Computed values

According to r2SCAN+D3(BJ)+SOC, Zr3S3Se2Te (P3m1) (biaxial ε∥ = -1.6%, (0001) plane) has a DOS within ~0.2 eV of EF of 0.176 states/eV per atom, a total energy per atom referenced to zero strain of 4.994 meV/atom and a mean in-plane stress (negative in compression) of -2.112 GPa.
At the r2SCAN level, MgBeSi2P4 (I-4) shows a hole effective mass (harmonic mean over directions) of 0.401 m_e.
At the r2SCAN level, CoSn2 (I4/mcm) (-1.2% uniaxial strain along [100]) shows a c of 5.443 Å, a D_calc of 9.166 g cm⁻³, an average nearest-neighbour interatomic distance of 2.698 Å, a smallest first-neighbour distance of cobalt of 2.698 Å, a maximum first-shell bond length around cobalt of 2.722 Å and an average Poisson strain of 0.276 %. As measured, unstrained CoSn2 (I4/mcm) has a = 6.365, c = 5.457 Å (diffraction).
According to LDA, LiAgNb2O6 (R3) has an average volume per atom of 11 Å³/atom.
According to PBEsol, Ga4AlP4As (Imm2) (+1.6% biaxial strain in the (010) plane) (remark: doubtful) has an average ε∞ of 10.83 and a n_avg (long-wavelength limit, mean over directions) of 3.291.
According to PBEsol, SiGe8C (R3m) (remark: without LO-TO splitting) has a highest Γ-point phonon frequency of 626 cm⁻¹.
At the SevenNet-0 (machine-learned potential) level, Zr4VCr3Ge4 (C2/m) shows a Debye temperature from elastic constants of 325.1 K.
According to GW (G0W0 from PBEsol), YNbO4 (Cmmm) has a computed band-gap energy of 4.0 eV. Experimentally, YNbO4 (monoclinic fergusonite, C2/c) has a band gap of 4.55 eV (powder, UV-vis diffuse reflectance).
According to PBEsol, CaSc2Pd3 (P4/mmm) has an average volume per atom of 19 Å³/atom.
According to r2SCAN+D3(BJ)-ATM, LaPO4 (I41/a) has a computed lowest direct band-gap energy E_dir of 5.101 eV. When LaPO4 (P21/c) is measured, the band gap is 8.7 eV.
At the HSE06 level, ScNbMoGa (P4mm) (biaxial ε∥ = +0.5%, (110) plane) shows a DOS within ~0.2 eV of EF of 0.513 states/eV per atom, a Fermi-surface average of vF of 4.170 10⁵ m/s, a total energy per atom referenced to zero strain of 0.342 meV/atom and a mean in-plane stress (negative in compression) of 0.666 GPa.
According to PBEsol, Li2BaCaSbAs (C2/m) (remark: doubtful: it relaxed to a cell whose proportions differ from the given one's by over 8%) has a vL (polycrystal) of 4.299 km/s, a shear sound speed (polycrystalline) of 2.656 km/s and a Debye temperature from elastic constants of 298.8 K.